Simulation summary

Formula  Space group  System  Theory  Remark  Result  measured
CaCuTeF  P4/nmm, No. 129  ε_biax = -1.5% in the (001) plane  vdW-DF3-opt2  -  E(ε) − E(0) 2.870 meV/atom; average in-plane normal stress (+ tensile, − compressive) -1.501 GPa  -
GaAl3AsSb3  P3m1, No. 156  ε_[0001] = +1.2%, uniaxial  r²SCAN  -  lowest zone-center optical phonon frequency (negative if imaginary) 45.10 cm^-1  -
SO2Cl2  Fdd2  at 4 GPa  HSE06+D3  doubtful: it relaxed to a cell whose proportions differ from the given one's by over 8%  volume 18 Å³ per atom  -
cadmium tin oxide Cd2Sn3O8  C2/m, No. 12  under 6 GPa  r²SCAN  without LO-TO splitting  highest-frequency Γ mode without LO–TO splitting 672 cm^-1  -
barium nickel oxide BaNi3O4  Cmmm, No. 65  -  GGA-PBEsol  without LO-TO splitting  highest-frequency Γ mode without LO–TO splitting 611 cm^-1  -
HfTiCSb  P6_3mc, No. 186  -  GGA-PBEsol  -  calculated energy band gap 0.0 eV  -
BaCa3P4As4  Cm, No. 8  -  HSE  -  calculated energy band gap 0.0 eV  -
magnesium bismuth iodide Mg3BiI3  Pm, No. 6  -  HSE  -  volume 41 Å³ per atom  -
Y2AlN3  Immm  +2.4% biaxial strain in the (010) plane, other dimensions held  r2SCAN+D3(BJ)-ATM  -  calculated energy band gap 1.0 eV  -
sodium rhodium selenide NaRhSe2  R-3m, No. 166  in the NaRhS2 lattice  GGA-PBEsol  doubtful  average high-frequency dielectric constant 15.03; static refractive index n(0) averaged over directions 3.876  -
Pb2Cd3STe4  R3m  -  AM05  -  electron band mass 0.19 m_e  -
barium rhodium iridium silicide BaRhIrSi2  I-4m2, No. 119  -  SG4  -  incompressibility 81 GPa  -
beryllium zinc telluride BeZnTe2  R3m, No. 160  biaxially strained by +2.4% in the (0001) plane, cell otherwise fixed  MACE-MPA-0 (machine-learned potential)  -  E(ε) − E(0) 12.36 meV/atom; average in-plane normal stress (+ tensile, − compressive) 2.974 GPa  -
lanthanum titanium niobium germanide La2TiNbGe2  P-4m2, No. 115  biaxially strained by +2% in the (001) plane, cell otherwise fixed  r²SCAN  -  ⟨d_NN⟩ 2.890 Å; distance from niobium to the closest atom in its first coordination shell 2.769 Å; d_max from Nb to its first coordination shell 2.961 Å  -
AlGa3PAsSb2  Pm  -  SevenNet-0 (machine-learned potential)  -  arithmetic mean of the Voigt and Reuss shear moduli 19.34 GPa; aggregate Young's modulus Y (VRH) 51.46 GPa; highest zone-center phonon frequency of the computed cell 355.1 cm^-1; ΔE_mix vs. Amm2 Ga4PAsSb2 and Amm2 Al4PAsSb2 -4.526 meV/atom; Poisson's ratio from the Hill-averaged bulk and shear moduli 0.330; Vickers hardness (empirical model) 2.920 GPa  -
barium tantalum niobium oxide BaTaNbO6  Cm, No. 8  -  GGA-PBEsol  -  volume 15 Å³ per atom  -
ThCr2Si2-type LaNi2As2  -  ε_biax = +0.75% in the (001) plane  SCAN  -  density of states within about 0.2 eV of the Fermi energy 0.457 states/eV per atom  -
WMo2Mn intermetallic  F-43m, No. 216  -  MACE-MPA-0 (machine-learned potential)  -  incompressibility 250 GPa  -
HfMoS3Te  P3m1  at 2 GPa  r²SCAN  -  density of states within about 0.2 eV of the Fermi energy 0.555 states/eV per atom  -
vanadium rhodium antimonide VRhSb  F-43m, No. 216  under 2.5 GPa  LDA  without LO-TO splitting  highest-frequency Γ mode without LO–TO splitting 240 cm^-1  -
Li3IrO4  Cmmm  -  GGA-PBEsol  not the ground state  magnetic moment per atom 0.2 Bohr magnetons per atom  -
In3BP2As2  Amm2, No. 38  -  r²SCAN  -  calculated energy band gap 0.0 eV  -
tin lead oxide SnPb2O6  C2/m, No. 12  -  N12  -  volume 14 Å³ per atom  -
CoB  Pnma  -  rVV10  -  volume 8 Å³ per atom  volume 7.86 Å³/atom (diffraction)